Computed values

r2SCAN run on Ag2ZnSiTe4 (space group I-42m) finished: bulk modulus = 47 GPa
r2SCAN run on rhombohedral Os15PdSi16 (space group R3) finished: bulk modulus = 207 GPa
r2SCAN run on cubic La3Se4 (space group I-43d) finished: bulk modulus = 68 GPa
r2SCAN+rVV10 run on LaRhC2 (space group P41) finished: bulk modulus = 155 GPa
r2SCAN+rVV10 run on orthorhombic BeCdAs4 (space group F222) finished: bulk modulus = 56 GPa
r2SCAN+rVV10 run on cubic Sr3PbSeS3 (space group Pm-3m) finished: bulk modulus = 54 GPa
r2SCAN+rVV10 run on ScBeSi (space group P63/mmc) finished: bulk modulus = 106 GPa
r2SCAN run on orthorhombic Ti2O2N (space group Immm) finished: bulk modulus = 237 GPa
r2SCAN run on hexagonal Mn2BiTe (space group P-6m2) finished: bulk modulus = 53 GPa
r2SCAN run on Ag4Al (space group I4/m) finished: bulk modulus = 108 GPa
r2SCAN run on cubic Ca3Lu2Si3O12 (space group Ia-3d) finished: bulk modulus = 134 GPa
r2SCAN+rVV10 run on trigonal GaSi2Se (space group P3m1) finished: bulk modulus = 46 GPa
r2SCAN+rVV10 run on triclinic CuCdSnGeSiAs5 (space group P1) finished: bulk modulus = 70 GPa
r2SCAN+rVV10 run on stannite-type Cu2ZnGeTe4 finished: bulk modulus = 57 GPa
r2SCAN run on hexagonal Pr4Zn3Si5 (space group P-6m2) finished: bulk modulus = 89 GPa
r2SCAN+rVV10 run on trigonal AlSb3 (space group P3m1) finished: bulk modulus = 47 GPa
r2SCAN run on monoclinic Sc2Ti2N3 (space group C2/m) finished: bulk modulus = 190 GPa
r2SCAN+rVV10 run on NaCl-type LaN finished: bulk modulus = 135 GPa [experiment: bulk modulus = 135 GPa (rocksalt (B1), powder, 300 K, high-pressure XRD)]
r2SCAN run on monoclinic Mg4Al2Te7 (space group Cc) finished: bulk modulus = 30 GPa
r2SCAN+U run on Nd2Mn2O7 (space group Fd-3m) finished: bulk modulus = 190 GPa
r2SCAN run on triclinic Fe3Ga2Al6 (space group P-1) finished: bulk modulus = 106 GPa
r2SCAN run on hexagonal Zn2Mo3O8 (space group P63mc) finished: bulk modulus = 192 GPa
r2SCAN+rVV10 run on Ga2TeSe (space group P63mc) finished: bulk modulus = 29 GPa
r2SCAN+rVV10 run on monoclinic Ba(IO3)2 (space group C2/c) finished: bulk modulus = 30 GPa